DFT results

We ran PBEsol on Ba2NbZrO6 (P4/mmm) and found that its bulk modulus K is 173 GPa. We ran PET-OMat-S (machine-learned potential) on Mn3PtPdNi (Pmm2) (remark: not the ground state) and found that its bulk modulus K is 117 GPa. When w-boron nitride is calculated with PET-OMAD-S (machine-learned potential), the bulk modulus K is 365 GPa. Experimentally, it has a bulk modulus of 375 GPa (synchrotron powder diffraction in a diamond anvil cell to 66 GPa). When In2PAs (P3m1) is calculated with PET-OMat-S (machine-learned potential), the bulk modulus K is 53 GPa. We ran revPBE on HfZr4N5 (I4/m) and found that its bulk modulus K is 237 GPa. We ran MACE-MPA-0 (machine-learned potential) on AgInSb2 (P-6m2) and found that its bulk modulus K is 51 GPa. We ran PBEsol on LuMg3 (Pm-3m) and found that its bulk modulus K is 43 GPa. When Cd2Zn2Se2TeS (P31m) is calculated with Stillinger-Weber (force field), the bulk modulus K is 65 GPa. When TaCoNi2Al2 (Amm2) is calculated with MACE-MPA-0 (machine-learned potential) (remark: doubtful: it relaxed to a cell whose proportions differ from the given one's by over 8%), the bulk modulus K is 183 GPa. When Na2PrTe2F (Cmmm) is calculated with SevenNet-0 (machine-learned potential), the bulk modulus K is 29 GPa. We ran PBEsol on Mg4SnSiO8 (F-43m) and found that its bulk modulus K is 158 GPa. We ran PET-OMat-S (machine-learned potential) on HfZrFe2Al2 (P-62m) and found that its bulk modulus K is 135 GPa. When Ba3Bi2O6 (I4/mmm) is calculated with MACE-MPA-0 (machine-learned potential), the bulk modulus K is 67 GPa. When Hf2ZrTiN4 (Pmm2) is calculated with PET-MAD-S 1.6 (machine-learned potential), the bulk modulus K is 220 GPa. We ran MACE-MPA-0 (machine-learned potential) on GaInAl2N4 (P2/m) and found that its bulk modulus K is 232 GPa. We ran PBE+D3(BJ) on Hf2ZrSSe5 (P3m1) and found that its bulk modulus K is 38 GPa. When V2NbCN2 (Pm) is calculated with PET-MAD-S 1.6 (machine-learned potential), the bulk modulus K is 262 GPa. When Tl2FBr (P4/mmm) is calculated with PBEsol, the bulk modulus K is 24 GPa. We ran PET-OMAD-S+D3(BJ) (machine-learned potential) on InGaB2N4 (P-42m) and found that its bulk modulus K is 240 GPa. We ran PBE on ScCuOTe (Pmm2) and found that its bulk modulus K is 73 GPa. We ran PET-OMat-S (machine-learned potential) on Pt12ZnAl3 (P4/mmm) and found that its bulk modulus K is 207 GPa. When Rb4SnS4 (P-43m) is calculated with PBEsol, the bulk modulus K is 17 GPa. When Sr2SnTiO6 (P4/mmm) is calculated with rigid-ion Morse (force field), the bulk modulus K is 162 GPa. We ran PBE on BaGaGeH (P3m1) and found that its bulk modulus K is 41 GPa.